Calculated properties

We ran r²SCAN+rVV10 on the barium lanthanum selenide Ba4LaSe5 (space group I4/mmm, no. 139) and found that its real permittivity ε′ at 633 nm is 3.8 and its imaginary dielectric function ε2(633 nm) is 0.46.

We ran r²SCAN+rVV10 on Rb4AuHBr2 (space group P2/m, no. 10) and found that its 4p-projected electron count per Br site in the occupied bands is 5.8 and its barycentre of the filled part of the Br 4p band referenced to the valence band edge Ev is -2.09 eV.

We ran r²SCAN on the hafnium zirconium nitride Hf2ZrN (space group Cmmm, no. 65) and found that its elastic constant C11 is 237 GPa, its elastic constant C12 is 99.2 GPa, its elastic constant C13 is 70.8 GPa, its elastic constant C22 is 267 GPa, its elastic constant C23 is 57.9 GPa and its elastic constant C33 is 335 GPa.

When intermetallic Ag5Au7 (space group C2/m, no. 12) is calculated with r²SCAN, the absorptive part of the interband relative permittivity at 0.5 eV is 108, the absorptive part of the interband relative permittivity at 0.75 eV is 29, the absorptive part of the interband relative permittivity at 1 eV is 12, the absorptive part of the interband relative permittivity at 1.25 eV is 5.9, the absorptive part of the interband relative permittivity at 1.5 eV is 3.4 and the absorptive part of the interband relative permittivity at 2 eV is 1.5.

We ran r²SCAN on intermetallic CeIrIn5 (space group P4/mmm, no. 123) and found that its heat of formation is -0.52 eV atom⁻¹.

When Ca3ZnPu2N6 (space group C2/m) is calculated with r²SCAN, the Pu–N nearest-neighbor distance is 1.93 angstrom, the Zn–N nearest-neighbor distance is 1.97 angstrom and the Ca–N nearest-neighbor distance is 2.39 angstrom.

We ran r²SCAN+rVV10 shifted to the HSE06 gap on ordered W0.5Mo0.5TeSe (space group P-6m2, no. 187) and found that its calculated absorption onset relative to the band gap is 0.84 eV, its absorption threshold for vertical transitions at α = 10 μm⁻¹ is 1.56 eV, its direct contribution to the absorption coefficient at 589 nm is 21 per μm and its ideal solar cell efficiency for a 0.5 μm thick absorber with direct absorption only is 10.6 %.

When Ta4WMn (space group P4/mmm) is calculated with r²SCAN, the electronic density of states N(EF) with SO coupling is 0.62 per eV per atom and the cohesion energy calculated with SO coupling is 6.88 eV atom⁻¹.

We ran GW (G₀W₀@r²SCAN) on low-cristobalite gallium orthophosphate and found that its calculated direct band gap is 8.38 eV, its quasiparticle weight at the valence band maximum is 0.81, its quasiparticle weight at the conduction band minimum is 0.87, its calculated Eg^SOC is 8.38 eV and its calculated direct band gap with SOC is 8.38 eV. In the lab, GaPO4 (P3121) shows a band gap of 7.1 eV.

When Ce(CN2)Br (space group P21/m) is calculated with r²SCAN, the n-type DOS effective mass is 40 m₀, the 300 K effective density of conduction-band states NC is 6.3e+21 cm⁻³, the energy separation to the next conduction band of the same spin is 0.00 eV, the mh* (DOS) is 40 m₀, the effective valence band density of states (300 K) is 6.3e+21 cm⁻³ and the valence-band separation Ev1 − Ev2 within the VBM spin channel is 0.00 eV.

We ran r²SCAN on intermetallic Mn6Co5Rh (space group Immm, no. 71) and found that its electric field gradient (EFG) Vzz at rhodium nuclei is 1.13 ×10²¹ V/m² and its ηQ(Rh) is 0.53.

We ran r²SCAN on MnPt5Ag2 (space group I4/mmm) and found that its average interband ε₂ between 800 and 2500 nm is 59.